PBE+D3(BJ) run on hexagonal gallium(II) telluride, Ge_Ga center, 1 out of 16 finished: a = 4.080 Å, c = 16.64 Å, doped-site bond distance d_avg, averaged over the 4 nearest neighbours = 2.691 Å, volume change per atom = 0.090 %
PBE run on WS2, sheet finished: a = 3.187 Å, thickness t measured between outermost atomic centres = 3.143 Å
PBEsol run on Ga2AlSb3 (space group Cm) finished: a = 18.84 Å, cell length b = 4.343 Å, c = 8.687 Å, density = 5.105 g/cm^3, average nearest-neighbor distance ⟨d_NN⟩ = 2.651 Å, conventional-cell β = 103.3 deg
PBEsol run on InSe (indium monoselenide) (space group Pnnm), Cl_Se center, 1 out of 16 finished: a = 4.228 Å, cell length b = 11.35 Å, c = 4.130 Å, doped-site bond distance d_avg, averaged over the 3 nearest neighbours = 2.852 Å, volume change per atom = -2.821 %
r2SCAN run on orthorhombic AIS finished: a = 7.049 Å, cell length b = 8.296 Å, c = 6.745 Å; vs measured: a = 6.997, b = 8.273, c = 6.694 Å (diffraction, on the paper's own axes)
PBEsol run on Pt3Al (space group P4/mbm) finished: a = 5.452 Å, c = 7.831 Å; vs measured: a = 5.465, c = 7.804 Å (GaPt3 type, powder XRD with LaB6 standard)
r2SCAN run on ordered Sc0.8In0.2N (space group Immm) finished: a = 3.219 Å, cell length b = 4.544 Å, c = 16.03 Å, density = 5.167 g/cm^3, average nearest-neighbor distance ⟨d_NN⟩ = 2.243 Å, minimum nearest-neighbour distance = 2.220 Å
r2SCAN run on AlInGaPSb2 (space group P21), Ni_Ga center, 1 out of 4 finished: a = 6.016 Å, cell length b = 6.004 Å, c = 9.565 Å, doped-site bond distance d_avg, averaged over the 4 nearest neighbours = 2.477 Å, volume change per atom = -1.635 %
PBE run on pyrite-type palladium diarsenide, S_As center, 6.25% S doping finished: a = 6.069 Å, doped-site bond distance d_avg, averaged over the 4 nearest neighbours = 2.487 Å, volume change per atom = -0.320 %
r2SCAN run on vacancy-ordered double perovskite cesium hexabromoplatinate finished: a = 10.80 Å, density = 4.960 g/cm^3, average nearest-neighbor distance ⟨d_NN⟩ = 2.790 Å, minimum nearest-neighbour distance = 2.495 Å; vs measured: a = 10.65 Å (K2PtCl6 type)
PBEsol run on ordered Ga0.5Al0.5P (space group P3m1), Se_P center (site 3 of 6), 4.17% Se doping finished: a = 3.863 Å, c = 18.98 Å, doped-site bond distance d_avg, averaged over the 4 nearest neighbours = 2.514 Å, volume change per atom = 0.800 %
PBE run on ordered Ga0.5Al0.5Sb (space group P-4m2), Sn_Sb center, 1 out of 16 finished: a = 4.402 Å, c = 6.223 Å, doped-site bond distance d_avg, averaged over the 4 nearest neighbours = 2.659 Å, volume change per atom = 0.061 %